Hf3TiSSe7, atomically thin sheet, biaxially strained in plane by +4%; LDA; VBM depth below vacuum: 5.95 eV
CoBi2GeO6 (R3); PET-OMat-S (machine-learned potential); polycrystalline shear modulus in the Voigt-Reuss-Hill approximation: 36.84 GPa; E_Hill: 98.07 GPa; c11: 196.0 GPa; c12: 114.2 GPa; c13: 40.75 GPa; c33: 132.6 GPa
CsNaPb2Br6 (P4/mmm), at p = 1 GPa; PBE; atomic volume: 41.1 Å³ per atom
Lu2CoZrO6 (Fm-3m); PBE (remark: doubtful); atomic volume: 12.0 Å³ per atom
KYHf2O6 (Amm2); SCAN (remark: doubtful: it includes the strain energy of another functional's geometry); formation energy from the elements: -3.58 eV atom⁻¹
YAlO3 (R-3c), +1.5% uniaxial strain along [0001]; PBE; atomic volume: 10.5 Å³ per atom [measured: unstrained YAlO3 (P63/mmc): volume = 12.34 Å³/atom (diffraction)]
Cd4SSeTe2 (P3m1), (0001) biaxial strain, ε = -0.75%; PBE; E_strain: 0.907 meV atom⁻¹; mean in-plane normal stress in the tension-positive convention: -0.542 GPa
Al3B4N7 (Cm), at 6 GPa; HSE06@PBE; calculated VBM–CBM gap: 3.61 eV
IrRhAl2 (P4/mmm); MACE-MPA-0 (machine-learned potential); polycrystalline shear modulus in the Voigt-Reuss-Hill approximation: 108.1 GPa; E_Hill: 280.5 GPa; c11: 352.5 GPa; c12: 168.9 GPa; c13: 175.0 GPa; c33: 332.3 GPa
BaSrTiO4 (I4mm); MACE-MPA-0 (machine-learned potential); formation energy from the elements: -3.13 eV atom⁻¹ [measured: BaSrTiO4 (phase not stated): formation enthalpy = -2276.1 kJ/mol]
MgGeN2 (P3m1), +3% strain along the [0001] axis, no transverse cell relaxation; r²SCAN; E_strain: 9.124 meV atom⁻¹; stress along the uniaxial loading direction (positive for tension): 8.154 GPa
In4As3Sb (Amm2); PBE+D3 (remark: doubtful: it includes the strain energy of another functional's geometry); ΔE relative to the I-42m configuration: 7.797 meV atom⁻¹
HfZrS4, atomically thin sheet, uniaxial strain εxx = +0.8%, x ∥ shortest lattice vector; LDA; directionally averaged hole effective mass (harmonic mean): 0.237 m_0
KCr3O8 (C2/m), +2% uniaxial strain along [001], other dimensions held; PBE; magnetic moment per atom: 0.25 μB/atom
W2S3Se (Cm), (100) biaxial strain, ε = +2%; PET-OMAD-S+D3(BJ) (machine-learned potential); atomic volume: 17.6 Å³ per atom
Sb2Sn2O7 (Fd-3m); PBEsol; wavenumber of the lowest-lying optical phonon at the Brillouin zone centre (negative if imaginary): -207.9 cm⁻¹
AgLiMnS2 (I-4m2); PBEsol (remark: not the ground state); formation energy from the elements: -0.35 eV atom⁻¹
Sr3CrN3 (P63/m), +3% uniaxial strain along [0001], other dimensions held; SevenNet-l3i5 (machine-learned potential) (remark: doubtful: it relaxed to a cell whose proportions differ from the given one's by over 8%); E_strain: 5.620 meV atom⁻¹; stress along the uniaxial loading direction (positive for tension): 2.646 GPa
TiNiTe4 (P2/m); MACE-MPA-0 (machine-learned potential) (remark: without LO-TO splitting); highest optical phonon frequency at Γ: 216 cm⁻¹
GaAlNP (Pmc21), (001) plane strained biaxially by +1.5%, remaining dimensions unchanged; PBEsol; mean NN distance: 2.060 Å; min. Al–1NN distance: 1.911 Å; maximum first-shell bond length around aluminum: 1.912 Å
As3N5 (Imm2), (100) plane strained biaxially by +2.4%, remaining dimensions unchanged; r²SCAN; calculated minimum direct band gap: 2.080 eV
wurtzite CdSe (P63mc), +1.5% uniaxial strain along [0001]; PBEsol; avg. transverse strain εT: -0.471 %
LaNi2PbSi (I4mm); RPBE (remark: doubtful: it includes the strain energy of another functional's geometry); formation energy from the elements: -0.38 eV atom⁻¹
HfTi3O8 (Cmmm); SevenNet-l3i5 (machine-learned potential); atomic volume: 11.2 Å³ per atom